First-principles data

Compound & Space group & System & Method & Remark & Result & observed \\
\hline
Ba2CdB6O12 & R-3 & - & PBEsol ΔSCF, scaled to measurement & - & E$_{abs}$(Ce³⁺, lowest 4f→5d) 4.27 eV; E$_{em}$(Ce³⁺, 5d → 4f) 4.04 eV & - \\
Rb$_{2}$S$_{3}$ & Cmc2$_{1}$ & - & r²SCAN+rVV10 & - & cell volume per atom 29.5 Å3/atom & volume = 30.28 Å³/atom (diffraction) \\
Ag$_{3}$PdF$_{6}$ & P2$_{1}$/c & - & DFT-r2SCAN & with most of the surface rearranged & particle elongation (Gibbs–Wulff construction) 1.029; flatness of the equilibrium crystal shape 1.03; average surface energy of the equilibrium crystal shape 0.43 J m-2; E$_{f}$ of a 5 nm nanoparticle -1.273 eV per atom; sphericity of the Wulff shape 0.95 & - \\
CsMoO$_{2}$F$_{3}$ & Imma & - & G₀W₀@r²SCAN & - & theoretical difference between the direct and fundamental G0W0 band gaps without excitonic effects 0.03 eV & - \\
(105) HfW$_{2}$ surface & I4/mmm & - & DFT-r2SCAN & - & surface energy per unit area 2.84 J m-2 & - \\
CaNb$_{2}$N$_{4}$ & Pnma & - & DFT-r2SCAN & - & ΔH$_{f}$ -1.26 eV per atom & - \\
(NO$_{2}$)$_{8}$Tc(AsF$_{6}$)$_{7}$F$_{6}$ & P1 & - & r²SCAN+rVV10 & the magnetic order is undecided & maximum local magnetic moment 1.06 Bohr magnetons; saturation magnetic polarisation J$_{s}$ 0.02 T; magnetic energy difference ΔE = E$_{other}$ − E$_{FM}$ (lowest-energy other order) 0.0 meV per magnetic atom & - \\
GaAsO4 & C2221 & - & DFT-HSE06 & - & theoretical minimum direct energy gap 5.41 eV & - \\
MgZr$_{3}$ & Pm$\bar{3}$m & - & DFT-r2SCAN & - & energy cost of the most favourable interchange of two atoms of different species 0.46 eV & - \\
HfCrAl$_{6}$ & P4/mmm & - & DFT-r2SCAN & - & cell volume per atom 15.9 Å3/atom & - \\
(100) BaGeMoO$_{6}$ surface & Fddd & - & DFT-r2SCAN & - & surface energy per unit area 0.54 J m-2 & - \\
(111) Pr$_{2}$Sn$_{2}$O$_{7}$ surface & Fd$\bar{3}$m & - & DFT-r2SCAN & may be polar & surface energy per unit area 1.59 J m-2 & - \\
CaLa$_{8}$Hf$_{15}$Ir$_{16}$ & P$\bar{4}$m2 & - & DFT-r2SCAN & - & crystal density 12.70 g/cm3; E$_{hull}$ (compound itself excluded from the hull) 25 meV/atom; energy of cohesion 6.94 eV per atom; total density of states (TDOS) at E$_{F}$ 0.81 per eV per atom & - \\
Cs$_{3}$Bi$_{2}$Br$_{9}$ perovskite & - & - & r²SCAN+rVV10 & - & shear modulus of elasticity 8 GPa; elastic modulus (E) 21 GPa & - \\
(010) CaNb$_{2}$O$_{4}$ surface & Pbcm & - & the study of adsorption in HSE06+D4 (starting from r²SCAN's structures) & at this coverage & H adsorption energy (HSE06+D4) 0.59 eV & - \\
Sc$_{2}$S$_{3}$ & Fddd & - & DFT-r2SCAN & - & K$_{0}$ 62 GPa & - \\
(0001) Sr$_{2}$InGe$_{3}$ surface & P3m1 & - & DFT-r2SCAN & - & surface energy per unit area 0.71 J m-2 & - \\
HgZnSi$_{2}$As$_{4}$ & I$\bar{4}$ & - & DFT-r2SCAN & - & ΔH$_{f}$ -0.15 eV per atom & - \\
Cs$_{4}$SrH$_{6}$ & R$\bar{3}$c & - & PBEsol ΔSCF, scaled to measurement & - & predicted lowest Ce³⁺ 4f → 5d excitation energy 2.37 eV & - \\
Er2RhGa3 & Cm & (11-2) surface & r²SCAN+rVV10 & - & surface energy per unit area 1.48 J m-2 & - \\
In$_{2}$ZrSe$_{3}$ & P2$_{1}$/m & - & r²SCAN+rVV10 & - & crystal density 5.69 g/cm3; E$_{hull}$ (compound itself excluded from the hull) 39 meV/atom; energy of cohesion 4.19 eV per atom & - \\
HfGeO4 & I41/amd & - & DFT-HSE06 & - & electronic contribution to the dielectric constant 3.78; lowest optical phonon frequency at Γ 124 cm^-1; highest Γ-point phonon frequency including LO–TO splitting 930 cm^-1 & - \\
(011) Mn$_{3}$Fe surface & Pmmm & - & DFT-r2SCAN & - & surface energy per unit area 2.17 J m-2 & - \\
Hg$_{2}$SnSe$_{4}$ & I$\bar{4}$ & - & DFT-HSE06 & - & theoretical minimum direct energy gap 1.01 eV; theoretical band-gap energy (incl. SOC) 0.87 eV & - \\